[SevenNet-l3i5 (machine-learned potential)] Ga4AlAs3Sb2 (space group Cm), -0.8% biaxial strain in the (001) plane: energy difference ΔE with respect to the unstrained lattice = 0.898 meV per atom, avg. in-plane stress (+ = tension) = -0.699 GPa
[r2SCAN+D3(BJ)] SrPbF4 (space group P4/nmm) (remark: doubtful): unit-cell parameter a = 4.451 Å, lattice constant c = 9.632 Å
[DFT (PBE)] ordered Sr0.5Ca0.5O (space group P4/mmm): formation energy from the elements = -2.8 eV/atom
[DFT (PBEsol)] NiZnO2 (space group Cm) (remark: not the ground state): density ρ = 5.732 g/cm³, mean nearest-neighbour distance = 1.927 Å, unit-cell parameter a = 5.501 Å, unit-cell parameter b = 3.221 Å, lattice constant c = 5.410 Å, interaxial angle β in the conventional cell = 109.4 degrees
[PBE+D3(BJ)] HfZrSe3S3 (space group Pm): cell volume per atom = 22 Å³ per atom
[DFT (PBE)] Hf5SiN8 (space group R-3m): formation energy from the elements = -1.4 eV/atom
[DFT (PBE)] HfGeO4 (space group Cmmm): direction-averaged hole mass m_h (harmonic mean) = 1.752 m_0, polycrystalline shear modulus in the Voigt-Reuss-Hill approximation = 101.8 GPa, Hill-averaged Young's modulus = 260.4 GPa, Hill-averaged Poisson ratio = 0.278, isotropic aggregate V_P = 6.598 km/s
[DFT (PBE)] Y2Se2Te (space group I-4m2), at 2 GPa: cell volume per atom = 33 Å³ per atom
[DFT (PBEsol)] Hf2SiGeO8 (space group Pmmm): cell volume per atom = 11 Å³ per atom
[DFT (PBEsol)] GaAl2P2Sb (space group P3m1): cell volume per atom = 23 Å³ per atom
[r2SCAN meta-GGA] Au: C44 = 27.08 GPa, Hill-averaged Poisson ratio = 0.441, isotropic aggregate V_P = 3.116 km/s, v_t (polycrystal) = 1.014 km/s, elastic-constant Debye temperature T_D = 132.1 K; vs experiment: C44 = 42 GPa (fcc), Poisson's ratio = 0.42 (fcc, as drawn), longitudinal speed of sound = 3.24 km/s (polycrystal, 295 K), transverse speed of sound = 1.176 km/s (298 K, quasi-isotropic), Debye temperature = 165 K (compiled low-temperature limit)
[optB88-vdW] TlAlSSe (space group R3m), +0.75% biaxial strain in the (0001) plane: energy difference ΔE with respect to the unstrained lattice = 0.932 meV per atom, avg. in-plane stress (+ = tension) = 0.847 GPa
[DFT (PBEsol)] La2FeAlO6 (space group R-3), -1.6% biaxial strain in the (0001) plane: cell volume per atom = 11 Å³ per atom
[MACE-MPA-0 (machine-learned potential)] double perovskite MgLa2ZrO6: bulk modulus B_0 = 135 GPa
[DFT (PBEsol)] Zr2CN (space group R-3m): near-Fermi-level density of states (DOS, window half-width ≈ 0.4 eV) = 0.251 states/eV per atom
[PBE+U] MgCu3Ni4O8 (space group R-3m): net magnetization = 0.3 μB/atom